Calculated properties

formula; symmetry; system; method; average volume per atom [Å^3/atom]; expt.
alpha-lithium aluminate; -; -0.5% biaxial strain in the (11-20) plane; rigid-ion Morse (force field); 8; unstrained LiAlO2 (P41212): volume 10.43 Å³/atom (345 K, diffraction)
intermetallic FePdNi; Imm2; -1% uniaxial strain along [010]; EAM (force field); 13; -
ordered Hf0.5Zr0.25Ti0.25O2; Pmm2; -; PBE; 14; -
intermetallic Sc3Ta3Cd2; P-4m2; +1% biaxial strain in the (100) plane; PET-OMat-S (machine-learned potential); 20; -
Zn; Fm-3m; -; PBEsol; 14; Zn (P63/mmc): volume 15.21 Å³/atom (diffraction)
lanthanum iron silicide (LaFeSi); P4/nmm; at 5 GPa; PET-MAD-S 1.6 (machine-learned potential); 18; -
anatase-type ZrO2; I41/amd; -; rigid-ion Morse (force field); 14; ZrO2 (P21/c): volume 11.72 Å³/atom (diffraction)
CdSn3S2Se2; R-3m; -; LDA; 23; -